Simulation summary

W in Im-3m by GGA-PBE -> average volume per atom 16.1 Å³/atom [experimental value: volume = 15.85 Å³/atom (diffraction)]